Calculated properties

orthorhombic Ir$_3$CuAl$_{12}$ (space group Pmm2), at 2.5 GPa
functional: r2SCAN
volume: 15 Å³/atom

NiAs-type NiS, +3.6% biaxial strain in the (0001) plane
functional: PBE
lattice parameter a: 3.575 Å
lattice constant c: 5.041 Å
D$_{calc}$: 5.402 g/cc
nearest-neighbor distance averaged over all atoms: 2.418 Å
shortest S nearest-neighbour distance: 2.418 Å
distance from sulfur to the furthest atom in its first coordination sphere: 2.418 Å
measured: unstrained NiS (NiAs type, P63/mmc): a = 3.439, c = 5.348 Å (form stable above 485 C), density = 5.5 g/cm³

trigonal Pb$_3$Si$_5$C$_4$ (space group P3m1)
functional: LAK
remark: doubtful: it includes the strain energy of another functional's geometry
ΔE$_f$: 0.8 eV per atom

Zn2SSe (space group P-4m2), +1.2% uniaxial strain along [001]
functional: PBE
volume: 22 Å³/atom

orthorhombic CoNiB (space group Ima2), +0.8% biaxial strain in the (001) plane
functional: PBEsol
volume: 8 Å³/atom

hexagonal BN (space group P$\bar{6}$m2), +1% uniaxial strain along [11-20], other dimensions held
functional: rev-vdW-DF2
lowest optical-branch frequency at the BZ center (negative for an imaginary mode): 49.80 cm⁻¹

monoclinic Ta$_8$Nb$_2$Ge$_5$ (space group C2/m)
functional: WC
remark: doubtful: it includes the strain energy of another functional's geometry
ΔE$_f$: 0.0 eV per atom

beta-Mn$_2$V$_2$O$_7$ (space group C2/m), -1.2% uniaxial strain along [010]
functional: PBE
lattice parameter a: 6.429 Å
cell length b: 8.673 Å
lattice constant c: 5.088 Å
D$_{calc}$: 3.873 g/cc
nearest-neighbor distance averaged over all atoms: 1.810 Å
shortest V nearest-neighbour distance: 1.740 Å
measured: Mn2V2O7 (beta, monoclinic, C2/m): a = 6.713, b = 8.725, c = 4.969 Å (diffraction, on the paper's own axes); unstrained Mn2V2O7 (thortveitite type, C2/m): density = 3.79 g/cm³ (pycnometry)